First-principles data

pyrite N<sub>2</sub>Pt
functional: DD-r2SCANH
calculated largest gap near E<sub>F</sub>: 1.988 eV
calculated electronic gap between occupied and empty levels: 1.988 eV

AlNb<sub>6</sub>V in Pm-3, #200
functional: HSEsol
density of states N(E) averaged over approximately E<sub>F</sub> ± 0.4 eV: 0.815 states/eV per atom

MgCu2SiSe3Te in Cm, (010) surface, 4.1 Å film
functional: HSE
average nearest-neighbour interatomic distance: 2.400 Å
height difference between the highest and lowest nuclei in the film: 3.652 Å
separation of the closest pair of atoms: 2.335 Å

AuCl<sub>4</sub>K in P2<sub>1</sub>/c, #14
functional: r2SCAN+SOC
remark: doubtful: it includes the strain energy of another functional's geometry
formation energy: -1.13 eV per atom
expt.: formation enthalpy -609 kJ/mol (isoperibol solution calorimetry)

Ag<sub>3</sub>HfNaS<sub>4</sub> in P-43m, #215, neutral vacant Ag site (Va<sub>Ag</sub>), 36-atom cell
functional: GGA-PBEsol
calculated largest gap near E<sub>F</sub>: 1.486 eV
calculated electronic gap between occupied and empty levels: 0.000 eV

RuRhPt2Al4 in P4mm, (110) surface, 8.7 Å film
functional: r²SCAN
average nearest-neighbour interatomic distance: 2.523 Å
height difference between the highest and lowest nuclei in the film: 6.696 Å
separation of the closest pair of atoms: 2.415 Å

BaFeIO<sub>6</sub> in P312, #149, neutral native Ba interstitial (Ba<sub>i</sub>), 27-atom cell
functional: GGA-PBEsol
remark: not the ground state
net magnetic moment of the simulation cell (spin only): 13 μB
maximum site-projected spin moment: 3.715 μB

rh-In<sub>2</sub>O<sub>3</sub>
functional: GGA-PBEsol
formation energy: -1.66 eV per atom
expt.: formation enthalpy -925.92 kJ/mol, or -1.9193 eV/atom (α, 298 K)